Calculated properties

With r²SCAN+U, we obtain for Ba3Ni2SeO9 [P3m1] a maximum local magnetic moment of 1.63 Bohr magnetons, a Js of 0.00 T and a FM stabilisation energy against the most favourable competing order of -7 meV per magnetic atom.

Calculations on Ga2Mg2PN5 [#8] with r²SCAN+rVV10 yield a theoretical min. direct gap of 2.28 eV.

Calculations on Mg6CoO8 [Fm-3m] with r²SCAN+U yield a magnetization M of 0.0 μB per atom.

Calculations on CoHfSnO6 [Pna21] with r²SCAN+U+rVV10 yield a formation energy of -2.2 eV per atom.

Calculations on Fe3H2 [P-31c] with r2SCAN meta-GGA yield a magnetization M of 1.6 μB per atom.

With r2SCAN meta-GGA, we obtain for Co15CrSc8 [#166] (without spin polarization) a volume of 13 A^3/atom.

Calculations on InTiSrSi2 [#31] with r2SCAN meta-GGA yield a magnetization M of 0.0 μB per atom.

Calculations on MnAg4O3S [#1] with r²SCAN+rVV10 yield a D_calc of 6.98 g/cm³, a formation energy ΔEcp relative to the most competing phases of 62 meV atom⁻¹, a cohesive energy per atom of 3.98 eV per atom and a D(EF) of 0.17 per eV per atom.

With r²SCAN+U+rVV10, we obtain for Fe2Bi3SbO10 [#58] a volume of 13 A^3/atom.

Calculations on AlNi6V [#123] (compare: mixture) with BEEF-vdW against the same mixture yield a formation energy from competing phases (BEEF-vdW) of -10 meV atom⁻¹.

With PBEsol+DMFT at 600 K with a fixed double counting, paramagnetic, we obtain for Co2SnGe [P21/c] an energy gap from paramagnetic DMFT of 0.0 eV, a m*/m_band (DMFT) of 1.39, a DMFT electronic specific heat coefficient per formula unit of 9.3 mJ/(mol K²), a largest equal-time local moment along one axis in DMFT of 1.38 Bohr magnetons and a largest long-time local moment (z component, paramagnetic DMFT) of 0.20 Bohr magnetons.

Calculations on the (102) surface of HfSnSe3 [Pnma] with r2SCAN meta-GGA yield a surface energy γ of 0.1 J/m^2.

With r2SCAN meta-GGA, we obtain for TaGa2O5 [#33] a volume of 12 A^3/atom.

Calculations on PtCaOF2 [#40] with r2SCAN meta-GGA yield a volume of 14 A^3/atom.

Calculations on TcTi2O6 [#14] with r²SCAN+U yield a max. AM spin splitting of 0.23 eV, an average altermagnetic (AM) splitting of opposite-spin bands of 0.062 eV and a stabilization energy of the best altermagnetic state over the best non-altermagnetic state of 0.0 meV per magnetic atom.

Calculations on MoIrO5 [#2] with r²SCAN+rVV10 (remark: the magnetic order is undecided) yield a maximum local magnetic moment of 0.16 Bohr magnetons, a Js of 0.01 T, a magnitude of the spin polarisation of the Fermi-level density of states of 22 % and a FM stabilisation energy against the most favourable competing order of 3 meV per magnetic atom.

Calculations on Al5Mn8V11 [#65] with r2SCAN meta-GGA (remark: the magnetic order is undecided) yield a magnetization M of 0.5 μB per atom.

With r2SCAN meta-GGA, we obtain for In2HfO5 [P-1] a D_calc of 7.99 g/cm³, a formation energy ΔEcp relative to the most competing phases of 86 meV atom⁻¹ and a cohesive energy per atom of 5.67 eV per atom.

Calculations on SnHgK2 [#63] with r²SCAN+rVV10 yield a theoretical band gap Eg of 0.1 eV.

Calculations on SnMgLa2Te6 [#11] with r²SCAN+rVV10 yield a magnetization M of 0.0 μB per atom.

With r2SCAN meta-GGA, we obtain for Pd2HgPb [Fm-3m] a shear modulus μ of 19 GPa and a tensile modulus of 54 GPa.

Calculations on BeSi2O5 [Pmmn] with HSE06 hybrid DFT yield a formation energy of -2.6 eV per atom.

Calculations on AuWNbTi [#129] with r2SCAN meta-GGA yield a bulk modulus of 192 GPa.

With r²SCAN+rVV10, we obtain for BeHgO2 [#4] a theoretical min. direct gap of 1.58 eV.

With r2SCAN meta-GGA, we obtain for Sc2IrO5 [P2/m] (no spin) a formation energy of -2.7 eV per atom.

With DFT (PBEsol), we obtain for NbO2 [P-4] a volume of 15 A^3/atom. In the lab, NbO2 (I41/a) shows a volume of 11.71 Å³/atom (diffraction).

Calculations on MoGaCuO5 [#29] with r²SCAN+rVV10 yield a magnetization M of 0.0 μB per atom.

Calculations on a V13BaO18(02-21) slab [#148] with r2SCAN meta-GGA yield a surface energy γ of 1.6 J/m^2.

With PBEsol+DMFT at 600 K, paramagnetic, we obtain for Ni12Bi8O37 [#195] (double counting: following, bands: pbesol, kelvin: 600) an energy gap from paramagnetic DMFT of 0.0 eV, a m*/m_band (DMFT) of 1.06, a DMFT electronic specific heat coefficient per formula unit of 91.6 mJ/(mol K²), a largest long-time local moment (z component, paramagnetic DMFT) of 0.04 Bohr magnetons and a largest equal-time local moment along one axis in DMFT of 1.21 Bohr magnetons.

With r²SCAN+rVV10, we obtain for NiKC13NF4 [#1] a bulk modulus of 80 GPa.

With HSE06 hybrid DFT, we obtain for MnAlO3 [Pnma] a theoretical band gap Eg of 3.4 eV.

Calculations on MnCo3Se4 [#10] with r²SCAN+rVV10 yield a volume of 16 A^3/atom.